Simulation summary

At the DFT (r2SCAN) level, Ba6Se3TeS2 in C2/m (-1% biaxial strain in the (001) plane) shows a V/N of 36 Å³ per atom.

At the SevenNet-l3i5 (machine-learned potential) level, YNi2Zn3 in P6/mmm, No. 191 shows a V/N of 16 Å³ per atom.

According to PET-OMAD-S (machine-learned potential), BeGaAlSe4 in I-4, No. 82 (+0.8% biaxial strain in the (001) plane) has a V/N of 22 Å³ per atom.

According to AM05, AgHg2GaTe4 in I-42m has a V/N of 33 Å³ per atom.

At the HSEsol level, Y3MoRu4 in P4/mmm, No. 123 shows a V/N of 18 Å³ per atom.

According to rVV10, ZrSe2Cl2 in C2/m, No. 12 has a V/N of 25 Å³ per atom.

At the PET-OMat-S (machine-learned potential) level, RhCo4 in R-3m, No. 166 shows a V/N of 12 Å³ per atom.

According to DFT (r2SCAN), full-Heusler ZrRu2Sn has a V/N of 17 Å³ per atom.

According to PET-OMAD-S (machine-learned potential), SnSiO4 in C2221, No. 20 has a V/N of 16 Å³ per atom.

When Cs2AlF5 (Pmn21) is measured, the volume is 19.29 Å³/atom (295 K, diffraction). At the sX-LDA level, Cs2AlF5 (dicesium pentafluoroaluminate) in P4/mmm, No. 123 shows a V/N of 19 Å³ per atom.

At the SevenNet-0+D3(BJ) (machine-learned potential) level, ScGaO3 in C2/m, No. 12 shows a V/N of 12 Å³ per atom.

At the MACE-MPA-0 (machine-learned potential) level, Ga3AlN3P in R3m, No. 160 (-1% biaxial strain in the (0001) plane) shows a V/N of 13 Å³ per atom.